BiLi$_3$Te$_4$ (space group Cmmm); r2SCAN+SOC; computed energy gap: 0.00 eV
beta-Ga2O3 (space group C2/m), -1.2% biaxial strain in the (100) plane; TM; computed energy gap: 2.51 eV [measured: unstrained Ga2O3 (C2/m): band gap 4.98 eV]
ZrRuAl2 (space group Cmcm); r2SCAN; computed energy gap: 0.00 eV
SnPdLa (space group P$\bar{6}$2m); PBEsol+DMFT; computed energy gap: 0.00 eV
rock-salt CrN (space group Fm-3m); HSE06 (remark: doubtful); computed energy gap: 0.36 eV
Sr2ZrSnO6 (space group Pm); HSE06; computed energy gap: 4.49 eV
Ag$_2$TiZrSi$_4$ (space group P4mm); HSE06; computed energy gap: 0.00 eV
Ag2ZnSnS4 (space group I-42m), +1.5% biaxial strain in the (001) plane, other dimensions held; GW (G₀W₀@r2SCAN); computed energy gap: 1.31 eV
ordered Ga$_{0.2}$Al$_{0.8}$P (space group Imm2), cell parameters taken from GaAl$_4$As$_5$; HSE06; computed energy gap: 2.47 eV
InSc$_3$O (space group Pm$\bar{3}$m); r2SCAN; computed energy gap: 0.00 eV
AgKCsSb (space group P2$_1$/m), -2.4% (001) biaxial strain; vdW-DF-cx; computed energy gap: 1.08 eV
wurtzite boron phosphide (space group P6$_3$mc); HSE06; computed energy gap: 1.70 eV [measured: BP (F-43m): band gap 2.1 eV]
BaZn2GaSi (space group I4mm); HSE06; computed energy gap: 0.00 eV
InCsS$_2$ (space group I$\bar{4}$m2); mBJ; computed energy gap: 2.82 eV
Hf2Cu3Ga (space group R-3m); OFR2; computed energy gap: 0.00 eV
HfMoSe3Te (space group P3m1); TM; computed energy gap: 0.00 eV
MgGeN2 (space group R3m), +3% biaxial strain in the (10-10) plane, other dimensions held; HSE06; computed energy gap: 1.10 eV [measured: MgGeN2 (Pna21): band gap 4.28 eV (film, optical transmittance)]
NiRh$_4$ (space group Immm); PBEsol+SOC; computed energy gap: 0.00 eV
Cd$_2$Pb$_2$S$_3$Te (space group Pm), +4.5% uniaxial deformation along [010], cell otherwise fixed; HSE06; computed energy gap: 1.73 eV
AgLa$_3$N$_3$ (space group P4/mmm); r2SCAN+SOC; computed energy gap: 0.00 eV
Zn$_3$MnTe$_4$ (space group P$\bar{4}$2m), +1.6% (110) biaxial strain; PBEsol; computed energy gap: 0.86 eV
Ba$_4$LiB$_3$N$_6$ (space group Im$\bar{3}$m); HSE06; computed energy gap: 3.27 eV
ZrCoGe (space group P4/nmm); HSE06; computed energy gap: 0.00 eV
delafossite AgLuO$_2$; AM05; computed energy gap: 2.13 eV
AlSr$_2$O$_3$H (space group I4mm), pressure: 12 GPa; HSE06; computed energy gap: 5.37 eV
AlGa$_3$BP$_5$ (space group R3m), -2.25% uniaxial deformation along [11$\bar{2}$0], cell otherwise fixed; r2SCANh; computed energy gap: 1.56 eV
MgCN$_2$ (magnesium cyanamide) (space group R$\bar{3}$m), pressure: 8 GPa; PBEsol; computed energy gap: 3.49 eV
Cu2HgSnS4 (space group I-42m); AM05; computed energy gap: 0.00 eV [measured: optical gap 0.9 eV (at an unstated temperature)]
wurtzite MgTe (space group P63mc); HSE06; computed energy gap: 3.35 eV [measured: band gap 3.49 eV (β, wurtzite, direct)]
NbRhSn (space group F-43m), +1.5% uniaxial strain along [111]; r2SCANh; computed energy gap: 1.35 eV
ZrHfBa$_2$O$_6$ (space group Fm$\bar{3}$m), pressure: 5 GPa; PBEsol; computed energy gap: 3.43 eV
CaAg$_4$As$_2$ (space group R$\bar{3}$m); HSE06; computed energy gap: 0.00 eV